Calculated properties

According to DFT-PBEsol, CoPdP in P4/nmm, tetragonal (remark: without LO-TO splitting) has a highest zone-center phonon of 456 cm-1.
According to DFT-PBEsol, CdHg3ZnS5 in R3m, rhombohedral (under 2 GPa pressure) has a lowest optical phonon at the zone centre (negative if imaginary) of 18.09 cm⁻¹.
At the r²SCAN+D3(BJ) level, C4N6 in Cmce, orthorhombic shows a lattice constant b of 8.776 Å, a lattice constant c of 9.505 Å, a density of 1.613 g/cm³, a mean distance to the nearest neighbour of 1.251 Å, a shortest distance from C to its first shell of neighbours of 1.151 Å and a longest distance from C to its first shell of neighbours of 1.428 Å. Experimentally, it has a = 6.675, b = 9.034, c = 9.428 Å (150 K, diffraction, on the paper's own axes).
At the HSE06+D3 level, Bi4P2Se3 in P-3m1 shows a lowest optical phonon at the zone centre (negative if imaginary) of 18.26 cm⁻¹.
According to DFT (LDA), Mg6TiO8 in Fm-3m, cubic (ε = +1.5% along [001], all other strain components zero) has a lowest optical phonon at the zone centre (negative if imaginary) of 187.4 cm⁻¹.
At the mBEEF level, Ca2MgO3 in Immm, orthorhombic (under 1.5 GPa pressure) shows a computed band gap of 5.0 eV.
At the PET-MAD-S 1.6 (machine-learned potential) level, Cd2ZnS3 in P3m1, trigonal shows a volume of 23 Å³/atom.
At the DFT-HSE06 level, Ba2Mg in I4/mmm, tetragonal shows a volume of 51 Å³/atom.